Simulation summary

DFT-PBEsol gives MgZrTeO<sub>6</sub> (space group P312) (+2% biaxial strain in the (11-20) plane) a V/N of 12.4 Å^3/atom.

DFT (r2SCAN) predicts that RbLiAg<sub>2</sub>Te<sub>2</sub> (space group P-3m1) has a V/N of 28.1 Å^3/atom.

BLYP gives K2MgI4 (space group I4/mmm) a V/N of 46.5 Å^3/atom.

MACE-MPA-0 (machine-learned potential) gives Ni<sub>6</sub>InSn<sub>5</sub> (space group R32) a V/N of 17.7 Å^3/atom.

MACE-MPA-0 (machine-learned potential) predicts that NaCdAs (space group F-43m) has a V/N of 24.2 Å^3/atom. When NaCdAs (Pnma) is measured, the volume is 22.71 Å³/atom (diffraction).

BEEF-vdW gives In<sub>2</sub>Sb<sub>2</sub>Te<sub>5</sub>Se (space group Pm) a V/N of 33.6 Å^3/atom.

rVV10 gives MgAl<sub>2</sub>SnO<sub>6</sub> (space group P-3m1) a V/N of 11.5 Å^3/atom.

DFT (r2SCAN) predicts that Mn<sub>2</sub>YBiO<sub>6</sub> (space group R3) has a V/N of 11.8 Å^3/atom.

hybrid DFT (HSE06) gives LuScCu<sub>2</sub>O<sub>2</sub>Te<sub>2</sub> (space group P4mm) a V/N of 17.5 Å^3/atom.

MEAM (force field) gives MnFe<sub>2</sub>Co<sub>3</sub> (space group P4/mmm) a V/N of 11.6 Å^3/atom.

DFT (r2SCAN) predicts that RbCdSbBr3Cl3 (space group P1) (+0.8% uniaxial strain along [100]) has a V/N of 35.4 Å^3/atom.

HSE12s gives Y2ZnSi2 (space group Immm) a V/N of 20.4 Å^3/atom.

GFN1-xTB (tight binding) gives B<sub>2</sub>AsN (space group P-4m2) (at 8 GPa) a V/N of 9.2 Å^3/atom.

DFT-PBEsol predicts that ScInN<sub>2</sub> (space group R-3m) (at 8 GPa) has a V/N of 11.4 Å^3/atom.

MACE-MPA-0 (machine-learned potential) gives chalcopyrite AgFeSe<sub>2</sub> a V/N of 24.0 Å^3/atom.

PET-OMat-S+D3(BJ) (machine-learned potential) gives In2AlGaP3As (space group Cm) a V/N of 23.4 Å^3/atom.

DFT-PBEsol predicts that Ca<sub>2</sub>AuZn<sub>3</sub> (space group R-3m) has a V/N of 19.3 Å^3/atom.

OFR2 gives HfZrPb<sub>4</sub> (space group P-1) a V/N of 24.6 Å^3/atom.

GAM predicts that InGa<sub>3</sub>P<sub>3</sub>Sb (space group R3m) has a V/N of 24.7 Å^3/atom.

r²SCAN-L predicts that VMoSi<sub>2</sub>C<sub>4</sub> (space group P3m1) has a V/N of 11.2 Å^3/atom.

DFT-PBEsol gives Hf<sub>2</sub>ZrRh (space group P4/mmm) a V/N of 19.1 Å^3/atom.

optB86b-vdW predicts that tetragonal PdO (space group P42/mmc) has a V/N of 12.6 Å^3/atom. Experiment gives it a volume of 12.23 Å³/atom (diffraction).

DFT (r2SCAN) gives Cd4HgSeTe4 (space group Imm2) a V/N of 34.0 Å^3/atom.

DFT-PBEsol gives TiSiC2 (space group R3m) (at 12 GPa) a V/N of 11.0 Å^3/atom.